First-principles data

HSE06 hybrid DFT gives Gd7TiV7SiO32 in Fmm2 a cell volume per atom of 13.3 A^3/atom. r2SCAN+rVV10 predicts that Li2IrGa6As7 in C2 has a cell volume per atom of 20.5 A^3/atom. r2SCAN meta-GGA gives ZnUO4 in Cmmm a cell volume per atom of 12.5 A^3/atom. r2SCAN+rVV10 predicts that LaNbO4 in P2/c, no. 13 has a cell volume per atom of 13.7 A^3/atom. Measurements on LaNbO4 (C2/c) find a volume of 13.95 Å³/atom (diffraction). r2SCAN meta-GGA predicts that Ni3Pt13Cu2 in Cmmm, no. 65 has a cell volume per atom of 14.2 A^3/atom. r2SCAN+rVV10 gives ZnBe2Se3 in Imm2, no. 44 a cell volume per atom of 18.7 A^3/atom. r2SCAN+rVV10 gives ZnIn2SnN4 in I-4, no. 82 a cell volume per atom of 14.4 A^3/atom. r2SCAN meta-GGA predicts that Ba2Ir2Al in C2/c has a cell volume per atom of 25.1 A^3/atom.